Calculated properties

| Compound | Symmetry | System | Method | Remark | Result | lab value |
|---|---|---|---|---|---|---|
| tetragonal Ag2CuNiIn8 | P422, tetragonal | - | SevenNet-l3i5 (machine-learned potential) | - | E_form -0.05 eV/atom | - |
| monoclinic ordered SnS0.5Se1.5 | Cm, monoclinic | isolated sheet, 1 layer | PBEsol+D3 | doubtful | me* 0.32 m_0 | - |
| monoclinic SnGe2Te3 | Cm, monoclinic | - | PBEsol | - | average volume per atom 27.7 Å3/atom | - |
| YScInN3 | C2/m | Ge substituting for In, 16.7% Ge | LDA | - | calculated widest DOS gap near the Fermi level EF 0.852 eV; calculated electronic gap between occupied and empty levels 0.000 eV | - |
| monoclinic SnGeSeTe | Pm, monoclinic | isolated sheet, 2 layers | rev-vdW-DF2 | - | mean nearest-neighbor separation 2.738 Å; thickness excluding van der Waals radii 20.30 Å; mean interlayer d-spacing 11.54 Å | - |
| RbKNb2O6 | P4/mmm | - | r2SCAN+rVV10 | - | calculated band-gap energy 1.91 eV | - |
| hexagonal WS2 | P6_3/mmc, hexagonal | isolated sheet, 1 layer | HSE06 | - | calculated minimum direct band gap 2.434 eV | bulk WS2 (P63/mmc): smallest direct gap = 1.98 eV (300 K, A exciton transition energy, exciton binding not added) |
| stishovite (SiO2) | P4_2/mnm, tetragonal | (110) facet, 12.0 Å film | PBE+D3 | - | calculated minimum direct band gap 3.837 eV | bulk SiO2 (P42/mnm): optical gap = 8.75 eV (single crystal, 290 K, optical absorption threshold) |
| orthorhombic TiVSi4 | Amm2, orthorhombic | (010) facet, 7.0 Å film | PBEsol | doubtful: it includes the strain energy of another functional's geometry | surface energy γ 2.10 J/m² | - |
| monoclinic ordered Sc0.75Al0.25N | C2/m, monoclinic | (010) facet, 7.7 Å film | r2SCAN+D3(BJ) | - | valence band maximum below the vacuum level 3.54 eV | - |
| ScNbS4 | P2/m | sheet, 3 layers | PBEsol | - | electronic density of states near the Fermi level (within about 0.2 eV) 0.129 states/eV per atom | - |
| Hf3ZrO8 | Pmm2 | Y substituting for Hf (site 1 of 2), 1 in 6 | SCAN | doubtful: it includes the strain energy of another functional's geometry | substitution energy E_sub 2.68 eV | - |